compound & symmetry & functional & result & expt. \\
\hline
niobium silicide Nb$_5$Si$_3$ & #140 & PBEsol & unit cell dimension a 6.549 Å; c lattice constant 11.811 Å & a = 6.57 Å (α, tetragonal) \\
Rb4Ge(P2S6)2 & C2/c & revPBE+D3 & unit cell dimension a 12.100 Å; unit-cell edge length b 7.923 Å; c lattice constant 23.542 Å; lattice angle β 99.97 deg & - \\
hafnium silicide Hf$_3$Si$_2$ & #127 & vdW-DF2 & unit cell dimension a 7.120 Å; c lattice constant 3.742 Å & a = 6.982 Å (powder, Debye-Scherrer X-ray diffraction) \\
Mg$_2$GeSe$_4$ & #62 & revPBE+D3 & unit cell dimension a 13.251 Å; unit-cell edge length b 7.704 Å; c lattice constant 6.297 Å & - \\
antifluorite Rb$_2$O & #225 & LDA & unit cell dimension a 6.535 Å & a = 6.742 Å (cubic) \\
orthoferrite SmFeO3 & Pnma & HSEsol & unit cell dimension a 5.571 Å; unit-cell edge length b 7.623 Å; c lattice constant 5.328 Å & a = 5.599 Å (301 K, synchrotron powder XRD, on the paper's own axes) \\
Mg3Cd & P63/mmc & RPBE & unit cell dimension a 6.421 Å; c lattice constant 5.108 Å & a = 6.273, c = 5.08 Å (hexagonal) \\
YbAgGe & P-62m & rev-vdW-DF2 & unit cell dimension a 7.099 Å; c lattice constant 4.233 Å & a = 7.052, c = 4.139 Å (diffraction) \\
pyrite-type ZnS$_2$ & - & rVV10 & unit cell dimension a 6.035 Å & a = 5.954 Å \\
orthorhombic BaH$_2$ & - & HSE06+D3 & unit cell dimension a 6.635 Å; unit-cell edge length b 4.088 Å; c lattice constant 7.705 Å & a = 6.792, b = 4.168, c = 7.858 Å (diffraction, on the paper's own axes) \\
tetragonal PtS & - & r²SCAN0 & unit cell dimension a 3.489 Å; c lattice constant 6.060 Å & a = 3.48, c = 6.11 Å (tetragonal, X-ray diffraction) \\
NaH & Fm-3m & PBE0 & unit cell dimension a 4.805 Å & a = 4.88 Å (rock salt, X-ray diffraction) \\